Computed values

- Th3C (P-3m1): r2SCAN meta-GGA net magnetic moment μ 0.00 Bohr magnetons per atom
- CrO(OH) (R3m): DFT (PBE) site magnetic moment (max.) 2.33 μB, saturation magnetisation μ_0M_s 0.00 T, ferromagnetic stabilization energy relative to the lowest competing magnetic order -31 meV per magnetic atom
- SrCa(CO3)2 (P21): HSE06 hybrid DFT calculated energy band gap 7.06 eV
- KBi2CuS4 (Cmcm): r²SCAN+rVV10 V/N 24.0 Å³/atom; vs experimental value: KBi2CuS4 (Cmc21): volume = 24.71 Å³/atom (diffraction)
- NiSc4BN4 (P4/nmm): r2SCAN meta-GGA modulus of elasticity in shear 146 GPa, modulus of elasticity 356 GPa
- CsRbNb2O6 (P-1): r2SCAN meta-GGA mass density 4.56 g/cm³, cohesive energy (E_coh) 5.85 eV atom⁻¹
- CuNiF6 (P-1): r²SCAN+U net magnetic moment μ 0.12 Bohr magnetons per atom
- CeAsTe (Pnma): DFT (PBE) net magnetic moment μ 0.00 Bohr magnetons per atom
- LiBa2Sb (Fm-3m): r²SCAN+rVV10 net magnetic moment μ 0.00 Bohr magnetons per atom
- PbFeO2 (Imma): r²SCAN+U E_form -1.34 eV atom⁻¹
- CsNiF4 (P4/mbm): r²SCAN+U mass density 4.70 g/cm³
- Cs2PdI2Br4 (Cmmm): HSEsol calculated direct gap E_g^dir 1.03 eV, calculated band gap in the presence of spin-orbit coupling 0.89 eV, mass density 4.81 g/cm³, ΔE vs. competing phases 32 meV per atom
- Ti6PbBi (Pm-3): r2SCAN meta-GGA mass density 7.77 g/cm³, ΔE vs. competing phases 1 meV per atom, cohesive energy (E_coh) 4.32 eV atom⁻¹, density of states at the Fermi level 0.93 per eV per atom
- tetragonal CsAuI3: HSE06 hybrid DFT calculated direct gap E_g^dir 1.42 eV, mass density 5.29 g/cm³, ΔE vs. competing phases -28 meV per atom; vs experimental value: band gap = 1.31 eV
- BaCd2Sn2 (I4/mmm): r2SCAN meta-GGA V/N 29.7 Å³/atom
- LaMoBO6 (P21): HSE06 hybrid DFT calculated direct gap E_g^dir 5.56 eV
- La2CdSe4 (I-42d): HSE06 hybrid DFT calculated energy band gap 1.94 eV
- Cs2P3 (Fmmm): DFT (PBE) net magnetic moment μ 0.00 Bohr magnetons per atom
- TaVCoB5 (Cmcm): r2SCAN meta-GGA mass density 8.62 g/cm³, ΔE vs. competing phases 55 meV per atom, cohesive energy (E_coh) 6.64 eV atom⁻¹, density of states at the Fermi level 0.34 per eV per atom
- Cs7Rb2Te10 (P2/m): r²SCAN+rVV10 V/N 44.0 Å³/atom
- Cs2Pd3TlSe2 (P-3m1): the learned potential PET-MAD, at its own relaxed structure and not DFT's MLIP-relaxed volume 32.18 Å³/atom, energy of formation from structural optimisation using only a machine-learning force field -0.668 eV atom⁻¹, ML-potential energy above competing phases at the potential's own optimised structure 98 meV per atom
- fluorite-type CuAl2: r2SCAN meta-GGA E_form -0.21 eV atom⁻¹; vs experimental value: CuAl2 (I4/mcm): formation enthalpy = -9.75 kcal/mol (298 K)
- CdZn(CO3)2 (R-3): r2SCAN meta-GGA E_form -1.54 eV atom⁻¹
- CsTlIn2Te4 (I422): r2SCAN meta-GGA E_form -0.70 eV atom⁻¹
- LiSr2Be2N3 (C2/c): DFT (PBE) calculated direct gap E_g^dir 1.37 eV
- PCl4 (Cm): r²SCAN+D4 mass density 1.78 g/cm³
- Zr6CuBi2 (P-62m): r2SCAN meta-GGA modulus of elasticity in shear 60 GPa, modulus of elasticity 153 GPa
- Eu2PO3N (Cmc21): r²SCAN+rVV10 mass density 6.54 g/cm³, ΔE vs. competing phases 98 meV per atom, cohesive energy (E_coh) 5.65 eV atom⁻¹
- CsGeBr2Cl (P3m1): r²SCAN+rVV10 mass density 3.96 g/cm³, ΔE vs. competing phases -2 meV per atom, cohesive energy (E_coh) 3.16 eV atom⁻¹
- AuMo2S4Br (Pmc21): r²SCAN+rVV10 mass density 5.88 g/cm³, ΔE vs. competing phases 31 meV per atom, cohesive energy (E_coh) 4.44 eV atom⁻¹
- K9I8 (P-3m1): r²SCAN+rVV10 net magnetic moment μ 0.00 Bohr magnetons per atom
- Cu3FeS4 (P21/m): DFT (PBE) mass density 4.50 g/cm³, ΔE vs. competing phases 56 meV per atom, cohesive energy (E_coh) 3.72 eV atom⁻¹, density of states at the Fermi level 0.31 per eV per atom; vs experimental value: Cu3FeS4 (idaite): density = 4.2 g/cm³ (specific gravity)